DFT results

- TlTe3 (space group Im-3m, #229): r²SCAN+rVV10 majority-minus-minority spin polarisation of the current 0.00 %, rms group velocity of electrons at the Fermi energy 10.39 10⁵ m/s, ħω_p (minimum over directions) 7.23 eV, resistivity–MFP product 10.5 10⁻¹⁶ Ω m², minimum ρλ over the transport axes 10.5 10⁻¹⁶ Ω m², ρλ along the worst axis 10.5 10⁻¹⁶ Ω m²
- ordered HfTe0.75Se1.25 (space group P3m1, #156): r2SCAN volume 29 Å³/atom
- KTmO2 (space group R-3m, #166), wavelength: 213, thickness: 1200, diameter: 40, bias: 3, gap: HSE06, bands: semilocal, hole mobility: 2.5: a photodiode's simulation (drift-diffusion from r²SCAN and HSE06, with an input set by hand) (remark: with an input set by hand) bandwidth (BW) as a photodiode 5.39 GHz, QE at 213 nm 99 %, bandwidth-efficiency product 5.31 GHz, saturation current density J_sat 1336.0 A/cm²
- ilmenite-type KSbO3: r²SCAN+rVV10 bulk modulus B_0 82 GPa
- stannite-type Cu2HgGeS4: r2SCAN volume 20 Å³/atom; vs experiment: volume 19.84 Å³/atom (diffraction)
- Hf2BN (space group Cmcm, #63): G₀W₀@r²SCAN G0W0 electron lifetime at 2 eV 6.8 fs, mean free path for inelastic scattering of 2 eV electrons at the G0W0 level 4.4 nm, mean free path for inelastic scattering of 5 eV electrons at the G0W0 level 0.9 nm, hot-hole lifetime at 2 eV (G0W0) 9.5 fs, G0W0 hole inelastic mean free path at 2 eV 3.3 nm
- SiPN3 (space group Cc): r2SCAN formation energy per atom -0.8 eV atom⁻¹
- RbBa2TiO4F (space group I4/mcm, #140): r2SCAN formation energy per atom -3.2 eV atom⁻¹
- RuPS(001) surface (space group P21/c, #14): r²SCAN+rVV10 surface energy γ 1.6 J m-2
- TiV2O7 (space group Pa-3, #205): r2SCAN shear modulus 39 GPa, Young modulus 98 GPa
- Na2MgCd3Al2Te8 (space group P1): HSE06 formation energy per atom -0.8 eV atom⁻¹
- spinel ZnCo2O4: r²SCAN+U+rVV10 calculated minimum direct band gap 2.69 eV; vs experiment: ZnCo2O4 (Fd-3m): optical gap 2.26 eV (film, optical transmission)